Calculated properties

Task: estimate the r2SCAN0+SOC result for InGa5AlAs7 (R3m).
Answer: computed smallest direct gap 1.912 eV

Task: estimate the RPA@r2SCAN result for ScNaS2 (R-3m).
Answer: formation energy -1.8 eV per atom

Experiment gives LaAlO3 (R-3c) a band gap of 5.6 eV (single crystal, optical measurement).
Q: What does QSGW give for rhombohedral perovskite LaAlO3?
A: The computed smallest direct gap is 6.425 eV.

Task: estimate the hybrid DFT (HSE06) result for Rb2BiOF5 (I4mm).
Answer: computed smallest direct gap 3.928 eV

Q: What does PET-OMat-S (machine-learned potential) give for Be3As2 (P6_3/mmc)?
A: The volume is 16 Å³ per atom.

Q: What does MACE-MPA-0 (machine-learned potential) give for YSc2In3Se6 (C2/m)?
A: The formation energy is -1.2 eV per atom.

Task: estimate the DFT (PBEsol) result for PtNiGeSi (Pmc2_1).
Answer: density of states within about 0.2 eV of the Fermi level 0.257 states/eV per atom, shear modulus (Hill average) 79.55 GPa, Young's modulus (Hill average) 206.8 GPa, Poisson's ratio (Hill average) 0.300, longitudinal speed of sound in a polycrystal 5.149 km/s and transverse speed of sound in a polycrystal 2.753 km/s

Q: What does mBEEF give for CaRhAlSi2 (I-4m2)?
A: The density of states within about 0.2 eV of the Fermi level is 0.280 states/eV per atom.

Task: estimate the PET-OMat-S (machine-learned potential) result for Heusler TiNi2Ga (Fm-3m) (remark: without LO-TO splitting).
Answer: highest zone-center phonon frequency 250 cm⁻¹

Task: estimate the PET-MAD-S 1.6 (machine-learned potential) result for K5H3F2 (C2/m).
Answer: shear modulus (Hill average) 14.75 GPa, Young's modulus (Hill average) 35.66 GPa, Poisson's ratio (Hill average) 0.209, longitudinal speed of sound in a polycrystal 4.582 km/s, transverse speed of sound in a polycrystal 2.780 km/s and elastic Debye temperature 333.8 K

Task: estimate the DFT (r2SCAN) result for MgZnPbSnSe4 (P2/m).
Answer: computed band gap 0.0 eV

Q: What does hybrid DFT (HSE06) give for YB6 (Pm-3m)?
A: The density of states within about 0.2 eV of the Fermi level is 0.104 states/eV per atom.

Q: What does DFT (PBEsol) give for InAl4P4Sb (R3m)?
A: The lowest optical phonon at the zone centre (negative if imaginary) is 42.37 cm⁻¹.

Task: estimate the DFT (PBEsol) result for BaNbNO2 (P4mm).
Answer: volume 14 Å³ per atom

Q: What does hybrid DFT (HSE06) give for AgIn2AsSe2 (I-4m2)?
A: The formation energy is -0.5 eV per atom.

Task: estimate the hybrid DFT (HSE06) result for AgCd2InO4 (I-42m) (using the AgZn2InO4 cell parameters).
Answer: computed band gap 0.6 eV